Q: What does DFT-r2SCAN give for Ba2H3Br in P-3m1?
A: The band-gap shift per unit pressure is -22.3 meV/GPa, the computed bandgap volume deformation potential αV is 0.70 eV, the computed hydrostatic deformation potential of the lowest direct gap (dE/d ln V) is -1.80 eV and the bulk modulus of elasticity is 31.4 GPa.

Task: estimate the DFT-r2SCAN result for rhombohedral strontium lanthanum zirconium oxide (SrLa₂ZrO₆) in R3.
Answer: band-gap shift per unit pressure 13.9 meV/GPa, computed bandgap volume deformation potential αV -1.41 eV, computed hydrostatic deformation potential of the lowest direct gap (dE/d ln V) -1.35 eV and bulk modulus of elasticity 101 GPa

Q: What does DFT-r2SCAN give for triclinic zirconium fluoride (ZrF₄) in P1̄?
A: The band-gap shift per unit pressure is 10.5 meV/GPa, the computed bandgap volume deformation potential αV is -0.71 eV, the computed hydrostatic deformation potential of the lowest direct gap (dE/d ln V) is -0.90 eV and the bulk modulus of elasticity is 67.7 GPa.

Task: estimate the DFT-r2SCAN result for orthorhombic strontium molybdenum oxide (SrMoO₄) in Cmcm.
Answer: band-gap shift per unit pressure -24.3 meV/GPa, computed bandgap volume deformation potential αV 1.18 eV, computed hydrostatic deformation potential of the lowest direct gap (dE/d ln V) 1.18 eV and bulk modulus of elasticity 48.6 GPa
Measurements on SrMoO4 (I41/a) find a bulk modulus of 73 GPa.

Task: estimate the r2SCAN+rVV10 result for gamma-SeO₂.
Answer: band-gap shift per unit pressure -0.4 meV/GPa, computed bandgap volume deformation potential αV 0.01 eV, computed hydrostatic deformation potential of the lowest direct gap (dE/d ln V) 1.13 eV and bulk modulus of elasticity 27.1 GPa

Q: What does DFT-r2SCAN give for tetragonal barium silver fluoride (BaAg₂F₈) in I4̄?
A: The band-gap shift per unit pressure is -28.5 meV/GPa, the computed bandgap volume deformation potential αV is 0.78 eV and the bulk modulus of elasticity is 27.4 GPa.

Task: estimate the DFT-r2SCAN result for BaGa2O4 in P63.
Answer: band-gap shift per unit pressure 12.9 meV/GPa, computed bandgap volume deformation potential αV -1.02 eV, computed hydrostatic deformation potential of the lowest direct gap (dE/d ln V) -1.02 eV and bulk modulus of elasticity 79.6 GPa

Task: estimate the DFT-r2SCAN result for orthorhombic iridium sulfide (IrS₂) in Pnma.
Answer: band-gap shift per unit pressure 11.3 meV/GPa, computed bandgap volume deformation potential αV -1.54 eV, computed hydrostatic deformation potential of the lowest direct gap (dE/d ln V) -1.59 eV and bulk modulus of elasticity 137 GPa

Q: What does r2SCAN+rVV10 give for triclinic C₁₁H₈Cl₂N₂OS in P1̄?
A: The band-gap shift per unit pressure is -132 meV/GPa, the computed bandgap volume deformation potential αV is 1.35 eV, the computed hydrostatic deformation potential of the lowest direct gap (dE/d ln V) is 1.37 eV and the bulk modulus of elasticity is 10.2 GPa.

Q: What does r2SCAN+rVV10 give for orthorhombic cesium erbium zinc selenide (CsErZnSe₃) in Cmcm (remark: 4f levels left out)?
A: The band-gap shift per unit pressure is -69.8 meV/GPa, the computed bandgap volume deformation potential αV is 2.01 eV, the computed hydrostatic deformation potential of the lowest direct gap (dE/d ln V) is 0.25 eV and the bulk modulus of elasticity is 28.9 GPa.

Q: What does DFT-r2SCAN give for cubic NaPb₂IO₆ in Fm3̄m?
A: The band-gap shift per unit pressure is 45.2 meV/GPa, the computed bandgap volume deformation potential αV is -4.46 eV, the computed hydrostatic deformation potential of the lowest direct gap (dE/d ln V) is -4.46 eV and the bulk modulus of elasticity is 98.7 GPa.

Q: What does r2SCAN+U give for monoclinic Cu₈Fe₂O₅(PO₄)₄ in C2?
A: The band-gap shift per unit pressure is 12.1 meV/GPa, the computed bandgap volume deformation potential αV is -1.21 eV, the computed hydrostatic deformation potential of the lowest direct gap (dE/d ln V) is -1.49 eV, the slope of ln(magnetic moment) vs. ln(volume) is 0.02 and the bulk modulus of elasticity is 100 GPa.

Q: What does r2SCAN+U give for orthorhombic magnesium manganese iron oxide (Mg₁₄MnFeO₁₆) in Pmmm?
A: The band-gap shift per unit pressure is 38.0 meV/GPa, the computed bandgap volume deformation potential αV is -6.30 eV, the slope of ln(magnetic moment) vs. ln(volume) is 0.08 and the bulk modulus of elasticity is 166 GPa.

Q: What does r2SCAN+U give for triclinic Ni₃OF₅ in P1?
A: The band-gap shift per unit pressure is -32.4 meV/GPa, the computed bandgap volume deformation potential αV is 3.94 eV, the computed hydrostatic deformation potential of the lowest direct gap (dE/d ln V) is 3.92 eV, the slope of ln(magnetic moment) vs. ln(volume) is 0.04 and the bulk modulus of elasticity is 122 GPa.

Task: estimate the r2SCAN+rVV10 result for monoclinic C₈H₁₀Cl₂O₄Pb₂ in P2₁/c.
Answer: band-gap shift per unit pressure 16.8 meV/GPa, computed bandgap volume deformation potential αV -0.38 eV, computed hydrostatic deformation potential of the lowest direct gap (dE/d ln V) -0.38 eV and bulk modulus of elasticity 22.9 GPa

Task: estimate the DFT-r2SCAN result for triclinic La₂Si₂O₇ in P1.
Answer: band-gap shift per unit pressure 36.2 meV/GPa, computed bandgap volume deformation potential αV -4.54 eV, computed hydrostatic deformation potential of the lowest direct gap (dE/d ln V) -4.64 eV and bulk modulus of elasticity 126 GPa

Task: estimate the r2SCAN+rVV10 result for orthorhombic strontium magnesium arsenide (Sr₂MgAs₂) in Ibam.
Answer: band-gap shift per unit pressure -40.6 meV/GPa, computed bandgap volume deformation potential αV 1.84 eV, computed hydrostatic deformation potential of the lowest direct gap (dE/d ln V) 1.84 eV and bulk modulus of elasticity 45.4 GPa

Task: estimate the DFT-r2SCAN result for trigonal calcium copper zinc phosphide (Ca₃Cu₂Zn₂P₄) in P3̄m1.
Answer: band-gap shift per unit pressure -5.7 meV/GPa, computed bandgap volume deformation potential αV 0.43 eV, computed hydrostatic deformation potential of the lowest direct gap (dE/d ln V) -1.16 eV and bulk modulus of elasticity 76.1 GPa

Task: estimate the DFT-r2SCAN result for Zn3V2O8 in Cmce.
Answer: band-gap shift per unit pressure -6.4 meV/GPa, computed bandgap volume deformation potential αV 0.83 eV, computed hydrostatic deformation potential of the lowest direct gap (dE/d ln V) 0.88 eV and bulk modulus of elasticity 130 GPa
When it is measured, the bulk modulus is 120 GPa (kagome staircase, orthorhombic, XRD under pressure).

Task: estimate the r2SCAN+rVV10 result for triclinic C₂₈H₃₂N₂Si₂ in P1̄.
Answer: band-gap shift per unit pressure -120 meV/GPa, computed bandgap volume deformation potential αV 1.14 eV, computed hydrostatic deformation potential of the lowest direct gap (dE/d ln V) 0.92 eV and bulk modulus of elasticity 9.5 GPa

Q: What does r2SCAN+rVV10 give for orthorhombic potassium copper tantalum selenide (K₂CuTaSe₄) in Fddd?
A: The band-gap shift per unit pressure is -10.5 meV/GPa, the computed bandgap volume deformation potential αV is 0.23 eV, the computed hydrostatic deformation potential of the lowest direct gap (dE/d ln V) is 0.01 eV and the bulk modulus of elasticity is 21.5 GPa.

Q: What does r2SCAN+U give for orthorhombic manganese aluminum oxide (MnAl₂O₄) in Imma?
A: The band-gap shift per unit pressure is 13.2 meV/GPa, the computed bandgap volume deformation potential αV is -2.71 eV, the computed hydrostatic deformation potential of the lowest direct gap (dE/d ln V) is -2.71 eV, the slope of ln(magnetic moment) vs. ln(volume) is 0.10 and the bulk modulus of elasticity is 205 GPa.
In the lab, MnAl2O4 (Fd-3m) shows a bulk modulus of 200 GPa (single crystal, Brillouin scattering).

Q: What does DFT-r2SCAN give for triclinic Ho₂CuGe₄O₁₂ in P1̄ (remark: 4f levels left out; 4f moments left out)?
A: The band-gap shift per unit pressure is 9.5 meV/GPa, the computed bandgap volume deformation potential αV is -0.90 eV, the slope of ln(magnetic moment) vs. ln(volume) is 0.04 and the bulk modulus of elasticity is 94.8 GPa.

Task: estimate the r2SCAN+U result for CaLa2CoO6 in P-1.
Answer: band-gap shift per unit pressure -10.0 meV/GPa, computed bandgap volume deformation potential αV 1.40 eV, computed hydrostatic deformation potential of the lowest direct gap (dE/d ln V) 1.48 eV, slope of ln(magnetic moment) vs. ln(volume) 1.48 and bulk modulus of elasticity 140 GPa